Simulation summary

Ca2YMo3O8 (#166)
functional: r2SCAN+U
max. atomic moment: 1.79 Bohr magnetons
saturation magnetization: 0.00 T
energy of the lowest non-ferromagnetic order relative to the ferromagnetic state: -49 meV per magnetic atom

CoCl2·2H2O (Cmce)
functional: r²SCAN
max. atomic moment: 2.47 Bohr magnetons
saturation magnetization: 0.00 T
energy of the lowest non-ferromagnetic order relative to the ferromagnetic state: -83 meV per magnetic atom
lab value: CoH4(ClO)2 (C2/m): ordered moment 3.3 μB (single crystal, for Co, neutron diffraction), saturation moment per atom 0.3333 μB (in a saturating field, 4 K, magnetization)

Ag2Mn3Cl8 (R-3m)
functional: r2SCAN+U
max. atomic moment: 4.51 Bohr magnetons
saturation magnetization: 0.00 T
energy of the lowest non-ferromagnetic order relative to the ferromagnetic state: -1 meV per magnetic atom

KNiFeF6 (#131)
functional: r²SCAN
max. atomic moment: 3.96 Bohr magnetons
saturation magnetization: 0.00 T
energy of the lowest non-ferromagnetic order relative to the ferromagnetic state: -144 meV per magnetic atom

CaEu4O5 (#87)
functional: r²SCAN
max. atomic moment: 6.64 Bohr magnetons
saturation magnetization: 2.08 T
abs((N_↑ − N_↓)/(N_↑ + N_↓)) at EF: 88 %
energy of the lowest non-ferromagnetic order relative to the ferromagnetic state: 34 meV per magnetic atom

YF (P-3m1)
functional: GGA-PBE
max. atomic moment: 0.18 Bohr magnetons
saturation magnetization: 0.00 T
abs((N_↑ − N_↓)/(N_↑ + N_↓)) at EF: 0.0 %
energy of the lowest non-ferromagnetic order relative to the ferromagnetic state: -4 meV per magnetic atom

CoTi2Se4 (#12)
functional: r²SCAN
max. atomic moment: 1.84 Bohr magnetons
saturation magnetization: 0.00 T
abs((N_↑ − N_↓)/(N_↑ + N_↓)) at EF: 0.0 %
energy of the lowest non-ferromagnetic order relative to the ferromagnetic state: -8 meV per magnetic atom

Sr2Cu2CoO2S2 (#139)
functional: r²SCAN
max. atomic moment: 2.39 Bohr magnetons
saturation magnetization: 0.00 T
energy of the lowest non-ferromagnetic order relative to the ferromagnetic state: -208 meV per magnetic atom
lab value: ordered moment 3.81 μB (for Co, powder neutron diffraction)

KNi4Te2Se2 (#139)
functional: r²SCAN
max. atomic moment: 0.75 Bohr magnetons
saturation magnetization: 0.00 T
abs((N_↑ − N_↓)/(N_↑ + N_↓)) at EF: 0.0 %
energy of the lowest non-ferromagnetic order relative to the ferromagnetic state: -6 meV per magnetic atom

NiCoF6 (#14)
functional: r2SCAN+U
max. atomic moment: 3.11 Bohr magnetons

K2Cu3Cl2F6 (#166)
functional: r2SCAN+rVV10
max. atomic moment: 0.76 Bohr magnetons

FeCrVO7 (#1)
functional: r2SCAN+U
max. atomic moment: 3.94 Bohr magnetons
saturation magnetization: 0.00 T
energy of the lowest non-ferromagnetic order relative to the ferromagnetic state: -8 meV per magnetic atom

Fe5Ti3O12 (#1)
functional: r2SCAN+U
max. atomic moment: 3.90 Bohr magnetons
saturation magnetization: 0.00 T
energy of the lowest non-ferromagnetic order relative to the ferromagnetic state: -68 meV per magnetic atom

SrLaNiO4 (#65)
functional: r²SCAN
max. atomic moment: 1.31 Bohr magnetons
saturation magnetization: 0.00 T
energy of the lowest non-ferromagnetic order relative to the ferromagnetic state: -75 meV per magnetic atom

La2ZnIrO6 (P21/c)
functional: r²SCAN
remark: the magnetic order is undecided
max. atomic moment: 0.47 Bohr magnetons
saturation magnetization: 0.09 T
energy of the lowest non-ferromagnetic order relative to the ferromagnetic state: 1 meV per magnetic atom
lab value: ordered moment 0.87 μB (monoclinic double perovskite, for Ir, 1.8 K, neutron powder diffraction)

PbCuVO4(OH) (Pnma)
functional: r²SCAN
max. atomic moment: 0.67 Bohr magnetons
saturation magnetization: 0.00 T
energy of the lowest non-ferromagnetic order relative to the ferromagnetic state: -7 meV per magnetic atom

Mn2NbN3 (#36)
functional: r²SCAN
max. atomic moment: 3.68 Bohr magnetons
saturation magnetization: 0.00 T
energy of the lowest non-ferromagnetic order relative to the ferromagnetic state: -250 meV per magnetic atom

CsCoO2 (#63)
functional: r²SCAN
max. atomic moment: 1.56 Bohr magnetons
saturation magnetization: 0.00 T
energy of the lowest non-ferromagnetic order relative to the ferromagnetic state: -116 meV per magnetic atom
lab value: CsCoO2 (Cmce): ordered moment 2.628 μB (for Co, 300 K, neutron powder diffraction)

Ti2Cu4Zn (#166)
functional: r²SCAN
max. atomic moment: 0.56 Bohr magnetons
saturation magnetization: 0.00 T
abs((N_↑ − N_↓)/(N_↑ + N_↓)) at EF: 0.0 %
energy of the lowest non-ferromagnetic order relative to the ferromagnetic state: -14 meV per magnetic atom

chromium dioxide (CrO2) (#87)
functional: r2SCAN+U
max. atomic moment: 1.88 Bohr magnetons
saturation magnetization: 0.67 T
abs((N_↑ − N_↓)/(N_↑ + N_↓)) at EF: 100 %
energy of the lowest non-ferromagnetic order relative to the ferromagnetic state: 62 meV per magnetic atom
lab value: CrO2 (P42/mnm): saturation magnetisation 0.628 T (approximate value)

Cs4Ni3IrO8 (C2/m)
functional: r²SCAN
max. atomic moment: 0.64 Bohr magnetons
saturation magnetization: 0.00 T
energy of the lowest non-ferromagnetic order relative to the ferromagnetic state: -5 meV per magnetic atom

TiFeSi (#62)
functional: r²SCAN
max. atomic moment: 0.84 Bohr magnetons
saturation magnetization: 0.00 T
abs((N_↑ − N_↓)/(N_↑ + N_↓)) at EF: 0.0 %
energy of the lowest non-ferromagnetic order relative to the ferromagnetic state: -6 meV per magnetic atom

Mn2Fe2SiP (P-6)
functional: r²SCAN
max. atomic moment: 3.12 Bohr magnetons
saturation magnetization: 1.53 T
abs((N_↑ − N_↓)/(N_↑ + N_↓)) at EF: 41 %
energy of the lowest non-ferromagnetic order relative to the ferromagnetic state: 82 meV per magnetic atom

K4Mn2SnAs4 (I-42m)
functional: r2SCAN+rVV10
max. atomic moment: 4.23 Bohr magnetons
saturation magnetization: 0.00 T
energy of the lowest non-ferromagnetic order relative to the ferromagnetic state: -75.8 meV per magnetic atom

TiVO4 (#26)
functional: r2SCAN+U
max. atomic moment: 0.79 Bohr magnetons
saturation magnetization: 0.18 T
energy of the lowest non-ferromagnetic order relative to the ferromagnetic state: 1 meV per magnetic atom

SrLaTiMoO6 (#7)
functional: r²SCAN
max. atomic moment: 1.40 Bohr magnetons
saturation magnetization: 0.00 T
energy of the lowest non-ferromagnetic order relative to the ferromagnetic state: -88 meV per magnetic atom

PbLaMgOsO6 (R3)
functional: r²SCAN
max. atomic moment: 1.31 Bohr magnetons
saturation magnetization: 0.00 T
energy of the lowest non-ferromagnetic order relative to the ferromagnetic state: -30.4 meV per magnetic atom

K3MnThCl9 (R-3)
functional: r2SCAN+U+rVV10
remark: the magnetic order is undecided
max. atomic moment: 4.55 Bohr magnetons
saturation magnetization: 0.00 T
energy of the lowest non-ferromagnetic order relative to the ferromagnetic state: 0.0 meV per magnetic atom

FeRuF6 (#14)
functional: r2SCAN+rVV10
max. atomic moment: 3.95 Bohr magnetons
saturation magnetization: 0.00 T

KMnS2 (#122)
functional: GGA-PBE
max. atomic moment: 2.93 Bohr magnetons
saturation magnetization: 0.00 T
abs((N_↑ − N_↓)/(N_↑ + N_↓)) at EF: 0.0 %
energy of the lowest non-ferromagnetic order relative to the ferromagnetic state: -120 meV per magnetic atom

YCrGeO5 (#15)
functional: r2SCAN+U
max. atomic moment: 2.34 Bohr magnetons
saturation magnetization: 0.00 T
energy of the lowest non-ferromagnetic order relative to the ferromagnetic state: -8.7 meV per magnetic atom

copper(III) fluoride (CuF3) (#167)
functional: r2SCAN+rVV10
max. atomic moment: 1.14 Bohr magnetons
saturation magnetization: 0.00 T
energy of the lowest non-ferromagnetic order relative to the ferromagnetic state: -142.3 meV per magnetic atom